Computed values

RbCuF6 (space group R-3), on the lattice of CsCuF6 by MS1 → theoretical direct band gap 1.362 eV
K$_2$SI$_3$Br$_3$ (space group #42), +0.8% (001) biaxial strain by rMS-RPBEl (remark: doubtful) → harmonic mean of the directional hole effective masses 0.885 m_e
zinc titanium oxide Zn$_2$TiO$_4$ (space group #95), -1.5% (001) biaxial strain by HSE06 → a-axis lattice constant 5.924 Å, lattice constant c 8.577 Å, mass per unit volume 5.355 g/cm^3, mean NN distance 1.944 Å, shortest Zn–neighbor distance in the first coordination shell 1.970 Å, longest Zn–neighbour distance in the first coordination sphere 2.142 Å; vs measured: unstrained Zn2TiO4 (P4322): a = 5.993, c = 8.427 Å (diffraction); unstrained Zn2TiO4 (spinel, Fd-3m): density = 5.295 g/cm³ (X-ray density)
ordered CrTa$_{0.5}$Nb$_{0.5}$C$_2$ (space group #74), 62% unlike-species pairs, Imma ordering by PET-OMat-S (machine-learned potential) (remark: not the ground state) → G$_H$ 141.5 GPa, VRH Young's modulus 351.9 GPa, largest normal-mode wavenumber at the simulation cell's Brillouin-zone center 788.1 1/cm, ΔE vs. P2/m order 27.40 meV atom⁻¹, ν$_{VRH}$ 0.243, longitudinal sound speed in the polycrystalline material 6.947 km/s
NiCr2SnO6 (space group R3), -1.5% biaxial strain in the (11-20) plane by rigid-ion Morse (force field) → atomic volume 10.3 Å³ per atom
Cd$_2$Sn$_2$SiO$_8$ (space group #12), pressure: 2.5 GPa by PBEsol → m$_e$* 0.22 m_e
Ti3NbFe (space group C2/m) by r²SCAN → E$_f$ -0.03 eV atom⁻¹
Rb3KCu2P2 (space group Pm) by BEEF-vdW → E$_f$ -0.33 eV atom⁻¹
WReS$_2$Te$_2$ (space group #8), pressure: 4 GPa by HSE06+D3(BJ) → theoretical energy band gap 0.00 eV
NiIrCu$_6$ intermetallic (space group #123), +1% (001) biaxial strain by r²SCAN → DOS within ~0.2 eV of E$_F$ 0.662 states/eV per atom, E$_{strain}$ 0.647 meV atom⁻¹, mean in-plane stress (negative in compression) 0.536 GPa
C$_{26}$H$_{17}$F$_2$NO$_4$ (space group #2), pressure: 6 GPa by rVV10 → atomic volume 7.9 Å³ per atom; vs measured: C26H17F2NO4 (P-1) at ambient pressure: volume = 10.11 Å³/atom (173 K, diffraction)
strontium hafnium platinum oxide Sr$_2$HfPtO$_6$ (space group #225) by PBEsol → E$_f$ -2.50 eV atom⁻¹
cesium praseodymium cadmium selenide CsPrCdSe$_3$ (space group #63), -3% (001) biaxial strain by PBEsol → a-axis lattice constant 4.206 Å, unit-cell edge length b 15.30 Å, lattice constant c 11.31 Å, mass per unit volume 5.684 g/cm^3, mean NN distance 2.804 Å, shortest Se–neighbor distance in the first coordination shell 2.592 Å; vs measured: CsPrCdSe3 (Cmcm): a = 4.356, b = 15.747, c = 11.348 Å (153 K, diffraction, on the paper's own axes); unstrained CsPrCdSe3 (orthorhombic, Cmcm): density = 5.318 g/cm³ (153 K, calculated from X-ray cell)
potassium manganese chloride K$_3$MnCl$_5$ (space group #140), AFM stacking of FM (101) layers by r²SCAN → largest on-site spin moment 4.373 Bohr magnetons, energy referenced to the solution from a ferromagnetic initial guess -1.35 meV per Mn atom
manganese iron lead fluoride Mn$_3$FePb$_2$F$_{12}$ (space group #5) by r²SCAN → magnetic moment 1.06 Bohr magnetons per atom
titanium vanadium telluride Ti$_3$VTe$_6$ (space group #148) by r²SCAN → atomic volume 26.0 Å³ per atom
MoFe4Au (space group F-43m) by MACE-MPA-0 (machine-learned potential) → atomic volume 12.8 Å³ per atom
LiNCO (space group #160) by PBEsol (remark: without LO-TO splitting) → highest-frequency Γ mode without LO–TO splitting 2255 1/cm
TaMnAl$_2$ intermetallic (space group #123), in the VMnAl$_2$ lattice by PBEsol → magnetic moment 0.49 Bohr magnetons per atom
CsAgGeF$_6$ (space group #149) by PET-MAD-S 1.6 (machine-learned potential) → lowest q = 0 optical phonon frequency ν$_{opt}$ (minus sign if imaginary) 12.48 1/cm
ordered Hg$_{0.75}$Zn$_{0.25}$Te (space group #38) by WC → theoretical energy band gap 0.00 eV
ZrCoNiCu intermetallic (space group #47) by PBEsol → lowest q = 0 optical phonon frequency ν$_{opt}$ (minus sign if imaginary) 149.5 1/cm
lead cadmium tin telluride Pb$_2$CdSnTe$_4$ (space group #67) by PET-OMat-S (machine-learned potential) → atomic volume 33.2 Å³ per atom
Rh3Al4 (space group R-3m) by MS2 → DOS within ~0.2 eV of E$_F$ 0.481 states/eV per atom